Computed values

With DFT (LDA), we obtain for orthorhombic CoNi3Si6Ti2 [Amm2] (remark: doubtful: the average over energy may be far from the value at the Fermi level itself, and can even change the other way) a density of states within about 0.4 eV of the Fermi level of 0.336 states/eV per atom. Calculations on the (100) face of orthorhombic CaCdF4 [Pmmn] (3.9 Å film) with PBE0@PBE yield a theoretical smallest direct gap of 6.962 eV. Calculations on the (100) face of monoclinic CoCuNi [C2/m] (18.3 Å film) with DFT-PBEsol yield a work function of 5.27 eV. With WC, we obtain for monoclinic MoNi4V [C2/m] a density of states within about 0.4 eV of the Fermi level of 0.809 states/eV per atom. In the lab, OZn (P63mc) shows a volume of 11.90 Å³/atom (298 K, diffraction). With DFT (r2SCAN), we obtain for zinc-blende OZn a volume of 11.9 Å³/atom. Calculations on the (110) surface of rock-salt CaSe [Fm-3m] (6.3 Å film) with revTPSS yield an ionization energy of 4.00 eV. Calculations on PdInSn [P3m1] with DFT-PBE yield a lattice constant a of 3.430 Å, a lattice constant c of 6.510 Å, a density of 8.510 g/cm³, a mean distance to the nearest neighbour of 2.771 Å and a shortest distance between two atoms of 2.754 Å. With RPBE, we obtain for the v_Sb^0 defect in aurostibite (AuSb2) (24-atom cell) a density of states within about 0.4 eV of the Fermi level of 0.467 states/eV per atom. With DFT-PBEsol, we obtain for tetragonal As4HfMg2Si [I-4] a density of 4.541 g/cm³, a mean distance to the nearest neighbour of 2.453 Å, a lattice constant a of 5.926 Å, a lattice constant c of 11.55 Å, a mean distance from Si to its 4 nearest neighbours of 2.357 Å and a mean distance from Hf to its 4 nearest neighbours of 2.563 Å. With DFT-PBE, we obtain for the Co_Ti defect in O3-NaO2Ti [R-3m] (1 in 7) a density of states within about 0.4 eV of the Fermi level of 0.307 states/eV per atom. With DFT-PBEsol, we obtain for monoclinic AgAl6 [C2/m] a lattice constant a of 8.828 Å, a lattice constant b of 4.066 Å, a lattice constant c of 6.411 Å and a β of the conventional cell of 96.50 °. With DFT-PBEsol, we obtain for monoclinic GeMg2O6Si [Cm] a volume of 10.5 Å³/atom.